In experiments on GaAl3O6 (alloy, R-3c), the band gap is 7.88 eV (film, XPS energy-loss onset). We ran PBE0@PBE on rhombohedral GaAl<sub>3</sub>O<sub>6</sub> (R-3) (under uniaxial strain of +3% in the [0001] direction, other dimensions fixed) and found that its theoretical bandgap energy is 6.82 eV. When trigonal MgCd<sub>2</sub>ZnO<sub>4</sub> (P3m1) (-1.5% isotropic strain within the (11-20) plane) is calculated with HSE06@PBE, the theoretical bandgap energy is 1.77 eV. We ran HSE06@PBE on rhombohedral CsBiF<sub>4</sub> (R-3m) (at p = 1.5 GPa) and found that its theoretical bandgap energy is 6.09 eV. We ran HSE06@PBE on MgCdS2 (P3m1) (on the lattice of MgCdSe2) and found that its theoretical bandgap energy is 2.39 eV. We ran WC on rhombohedral NaLiTaVO<sub>6</sub> (R3) and found that its theoretical bandgap energy is 2.20 eV. When hexagonal ZrWC<sub>2</sub> (P-6m2) (+2.4% isotropic strain within the (0001) plane) is calculated with rev-vdW-DF2, the theoretical bandgap energy is 0.00 eV. Experimentally, InSe (P-6m2) has a band gap of 1.31 eV (4 K, near-band-edge photoluminescence peak). We ran HSE06@PBE on ε-InSe (P-6m2) and found that its theoretical bandgap energy is 0.89 eV. When monoclinic LaTi<sub>3</sub>Si<sub>4</sub> (Pm) (-3.6% isotropic strain within the (010) plane) is calculated with DFT (r2SCAN), the theoretical bandgap energy is 0.00 eV.